First-principles data

We ran LDA on Sr3SSe2 (#71) and found that its enthalpy of formation is -2.19 eV atom⁻¹. We ran LAK on In3GaSbPAs2 (Cm) (remark: doubtful: it includes the strain energy of another functional's geometry) and found that its enthalpy of formation is -0.35 eV atom⁻¹. When Pb2Sn2HgSe5 (#8) is calculated with HSE, the enthalpy of formation is -0.44 eV atom⁻¹. When ZrTaSi2O7 (C2) is calculated with HSE (remark: doubtful: it includes the strain energy of another functional's geometry), the enthalpy of formation is -2.69 eV atom⁻¹. When ZnCdSi2P3As (P1) is calculated with r²SCAN, the enthalpy of formation is -0.30 eV atom⁻¹. We ran HSE on TiSi3Ge4 (Pm) and found that its enthalpy of formation is 0.17 eV atom⁻¹. When HfWO5 (#38) is calculated with HSE, the enthalpy of formation is -2.62 eV atom⁻¹. We ran MACE-MPA-0 (machine-learned potential) on NbMo7 (Im-3m) and found that its enthalpy of formation is -0.05 eV atom⁻¹. We ran r²SCAN on AgGeSeF (#129) and found that its enthalpy of formation is -0.71 eV atom⁻¹. We ran r²SCAN on Sr2TiRuO6 (I4/m) and found that its enthalpy of formation is -2.77 eV atom⁻¹. We ran rVV10 on PtSeS (#10) and found that its enthalpy of formation is -0.40 eV atom⁻¹. We ran GGA-PBEsol on Au2HfCl2Br4 (C2/m) and found that its enthalpy of formation is -0.89 eV atom⁻¹. We ran HSE on PbPtS3Se (#12) (remark: doubtful: it includes the strain energy of another functional's geometry) and found that its enthalpy of formation is -0.23 eV atom⁻¹. We ran r²SCAN+rVV10 on BiGaSe3 (#160) and found that its enthalpy of formation is -0.44 eV atom⁻¹. When CaZn5O6 (C222) is calculated with r²SCAN+D3(BJ)-ATM (remark: doubtful: it includes the strain energy of another functional's geometry), the enthalpy of formation is -1.85 eV atom⁻¹. When TaOI3 (#12) is calculated with MACE-MPA-0+D3(BJ) (machine-learned potential), the enthalpy of formation is -1.46 eV atom⁻¹. We ran PET-OMAD-S (machine-learned potential) on ordered CdS0.25Se0.25Te0.5 (#38) and found that its enthalpy of formation is -0.46 eV atom⁻¹. We ran TM on PbHgSn2Se4 (#47) (remark: doubtful: it includes the strain energy of another functional's geometry) and found that its enthalpy of formation is -0.38 eV atom⁻¹. We ran rev-vdW-DF2 on SbSeBr (#186) and found that its enthalpy of formation is -0.54 eV atom⁻¹. We ran HSE on LiTiPtAl (#216) (remark: doubtful: it includes the strain energy of another functional's geometry) and found that its enthalpy of formation is -0.98 eV atom⁻¹. When Zr2Ta2Pt (I4/mmm) is calculated with PET-OMAD-S (machine-learned potential), the enthalpy of formation is -0.42 eV atom⁻¹. We ran LDA on ordered PtS1.75Te0.25 (#160) and found that its enthalpy of formation is -0.57 eV atom⁻¹. We ran r²SCAN+D3(BJ)-ATM on CuAu-ordered CuInS2 and found that its enthalpy of formation is -0.69 eV atom⁻¹. In experiments on CuInS2 (I-42d), the formation enthalpy is -221.7 kJ/mol, or -0.5744 eV/atom. We ran LDA on In2Ga3AlNP5 (Cm) (remark: doubtful: it includes the strain energy of another functional's geometry) and found that its enthalpy of formation is -0.32 eV atom⁻¹.